How well do first-principles methods describe DyNiGe2 (Immm)?

Volume
- expt.: 18.22 Å³/atom (293 K, diffraction)
- calculated, DFT-PBE: 17.74 Å³/atom
- calculated, DFT (r2SCAN): 17.36 Å³/atom